Within HSE, MgNSc$_{2}$ [P6$_{3}$/mmc] (remark: doubtful: it includes the strain energy of another functional's geometry) is found to have an energy of formation of -1.02 eV per atom.
Within GGA-PBEsol, chalcopyrite InLiS$_{2}$ is found to have a mean electron mass of 0.29 electron masses.
Within SevenNet-0 (machine-learned potential), FeGaMg [I4mm] (remark: not the ground state) is found to have an energy of formation of -0.01 eV per atom.
Cu$_{4}$YZn$_{2}$ [I4/mmm] (+2.25% biaxial strain parallel to (001)) was studied in SevenNet-0 (machine-learned potential), where its energy relative to the unstrained cell equals 7.641 meV/atom and its mean in-plane stress, positive in tension equals 3.495 GPa.
Within LDA, AgGaMg$_{2}$O$_{4}$ [I$\bar{4}$2m] is found to have a computed smallest direct gap of 1.315 eV.
Within GGA-PBEsol, LaTiCu2Ga [I-4m2] (on the lattice of LaTiIr2Ga) is found to have a resistivity from phonons at 300 K (in the basal plane) of 76.39 μΩ cm, a resistivity from phonons at 300 K (along c) of 85.98 μΩ cm, an electron-phonon coupling constant λ of 0.368 and an electrons' mean free path at 300 K of 3.142 nm.
Within HSE, AuBr$_{3}$ClRb$_{2}$ [Amm2] is found to have a lowest optical phonon at the zone centre (negative if imaginary) of 47.56 cm⁻¹.
Within GGA-PBEsol, AlAs$_{4}$Ga$_{5}$Sb$_{2}$ [P3m1] (remark: without LO-TO splitting) is found to have a top optical phonon of 332 cm⁻¹.
Si$_{2}$Ta$_{3}$W [Fmm2] was studied in GGA-PBEsol, where its energy of formation equals -0.49 eV per atom.
ZrCoSi2 [R-3m] was studied in HSE, where its elastic constant C13 equals 100.3 GPa, its elastic constant C33 equals 258.8 GPa, its elastic constant C44 equals 106.6 GPa, its Poisson's ratio (Hill average) equals 0.263, its longitudinal speed of sound in a polycrystal equals 7.228 km/s and its transverse speed of sound in a polycrystal equals 4.099 km/s.
Ba2AlNbO6 [Fm-3m] was studied in r²SCAN, where its highest zone-centre vibration of the computed cell equals 761.5 cm⁻¹.
Within r²SCAN, NbV$_{4}$Zr [F$\bar{4}$3m] (ε_[111] = +0.5%, uniaxial) is found to have a volume of 15.7 Å³ per atom.
Within GGA-PBEsol, MgCdO2 [R-3m] (+2.4% biaxial strain in the (0001) plane, other dimensions held) is found to have an energy relative to the unstrained cell of 12.39 meV/atom and a mean in-plane stress, positive in tension of 7.294 GPa.
Within HSE, ZrS [P4/nmm] is found to have a volume of 17.7 Å³ per atom. Experiment gives it a volume of 19.88 Å³/atom (diffraction).
MnNiCu2 [I4/mmm] (on the lattice of MnPtCu2) was studied in vdW-DF-cx, where its density of states within about 0.2 eV of the Fermi level equals 0.481 states/eV per atom, its mean Fermi velocity equals 4.988 10⁵ m/s, its spin polarisation near the Fermi level equals -28.24 % and its largest spin moment on one atom equals 3.668 μB.
Within GGA-PBEsol, CuMoNbTi [F$\bar{4}$3m] (+0.5% biaxial strain parallel to (001)) is found to have a volume of 15.2 Å³ per atom.
As$_{2}$CdSn$_{2}$ [R$\bar{3}$m] (shear strain of +4.5% between the [11$\bar{2}$0] and [1$\bar{1}$00] directions) was studied in GGA-PBEsol, where its lowest optical phonon at the zone centre (negative if imaginary) equals 58.79 cm⁻¹.
Within r²SCAN, Cu$_{3}$IrMg$_{2}$ [R$\bar{3}$m] is found to have a lattice constant a of 4.822 Å, a lattice constant c of 12.93 Å, a density of 8.259 g/cm³, a mean distance to the nearest neighbour of 2.576 Å and a mean distance from Mg to its 16 nearest neighbours of 2.950 Å.
Ni$_{2}$Ta [P6/mmm] was studied in r²SCAN, where its density equals 12.83 g/cm³, its mean distance to the nearest neighbour equals 2.462 Å, its lattice constant a equals 4.114 Å, its lattice constant c equals 2.634 Å and its mean distance from the Ta site to its 14 nearest neighbours equals 2.704 Å.
Within PET-OMAD-S (machine-learned potential), Cd$_{3}$Hg$_{3}$Se$_{5}$Te [P3m1] is found to have a volume of 29.4 Å³ per atom.
Al$_{4}$GaN$_{5}$ [Imm2] was studied in GGA-PBEsol, where its static permittivity equals 8.8.
Within r²SCAN, MgZn$_{2}$Zr [Fm$\bar{3}$m] is found to have an electron-phonon coupling constant λ of 0.241 and an electrons' mean free path at 300 K of 12.14 nm.
Within HSE, Hf2Mo [Cmcm] (remark: without LO-TO splitting) is found to have a top optical phonon of 209 cm⁻¹.
AsNbS [Immm] was studied in HSE, where its density of states within about 0.2 eV of the Fermi level equals 0.635 states/eV per atom.